A random alloy of Ir0.25Pt0.75Ge (Pnma) was studied in r2SCAN, where its enthalpy of formation equals -0.46 eV/atom. Within r2SCAN, a random mixed crystal of Y3Ga0.5Al0.5C (Pm-3m, No. 221) is found to have an enthalpy of formation of -0.57 eV/atom. A random mixed crystal of ZnS0.077O0.923 (F-43m, No. 216) was studied in r2SCAN, where its enthalpy of formation equals -1.55 eV/atom. Ba3SrNb2O9 (P-3m1, No. 164) was studied in r2SCAN, where its enthalpy of formation equals -3.18 eV/atom. Pu2C3-type yttrium sesquicarbide was studied in r2SCAN, where its enthalpy of formation equals -0.39 eV/atom. Within r2SCAN+rVV10, K2AgAs3Se6 (P21/c, No. 14) is found to have an enthalpy of formation of -0.53 eV/atom. VTeS (R-3m, No. 166) was studied in r2SCAN+rVV10, where its enthalpy of formation equals -0.76 eV/atom. Bi4V2O11 (Cm, No. 8) was studied in r2SCAN, where its enthalpy of formation equals -1.87 eV/atom. Within r2SCAN, a random mixed crystal of CuSc0.9In0.1O2 (R-3m, No. 166) is found to have an enthalpy of formation of -2.46 eV/atom. Within r2SCAN+rVV10, InSbS (C2/m, No. 12) is found to have an enthalpy of formation of -0.43 eV/atom. Within r2SCAN+rVV10, Nb2WS6 (C2/m, No. 12) is found to have an enthalpy of formation of -1.01 eV/atom. Within r2SCAN+U, a random mixed crystal of Mg0.5Ni0.5Ta2O6 (P42/mnm, No. 136) is found to have an enthalpy of formation of -3.01 eV/atom. Mn2TeSe3 (Pm, No. 6) was studied in r2SCAN+rVV10, where its enthalpy of formation equals -0.61 eV/atom. Within r2SCAN+rVV10, Cu2RuCl6 (R-3, No. 148) is found to have an enthalpy of formation of -0.77 eV/atom. A random alloy of Cr0.25Ni0.75B (Cmcm) was studied in r2SCAN, where its enthalpy of formation equals -0.26 eV/atom. ZrAl8C7 (R-3m, No. 166) was studied in r2SCAN, where its enthalpy of formation equals -0.32 eV/atom. Within r2SCAN+U, a random mixed crystal of LaRh0.5V0.5O3 (P21/c, No. 14) is found to have an enthalpy of formation of -2.87 eV/atom. A random mixed crystal of CdSi0.5Ge0.5P2 (I-42d, No. 122) was studied in r2SCAN, where its enthalpy of formation equals -0.23 eV/atom. Within r2SCAN, MgCu2 (P63/mmc, No. 194) is found to have an enthalpy of formation of -0.12 eV/atom. In the lab, MgCu2 (Fd-3m) shows a formation enthalpy of -38.09 kJ/mol (calorimetry). BaZn(CN2)2 (Pbca, No. 61) was studied in r2SCAN, where its enthalpy of formation equals -0.58 eV/atom. La2Cu2O5 (Pbam, No. 55) was studied in r2SCAN, where its enthalpy of formation equals -2.39 eV/atom. Within r2SCAN+U, CaFe3Ti4O12 (Im-3, No. 204) is found to have an enthalpy of formation of -2.78 eV/atom. Within r2SCAN, a random mixed crystal of Sc3.75Hf1.25Ga3 (P63/mcm, No. 193) is found to have an enthalpy of formation of -0.57 eV/atom. Within r2SCAN+rVV10, TiSe5 (Cmcm, No. 63) is found to have an enthalpy of formation of -0.65 eV/atom.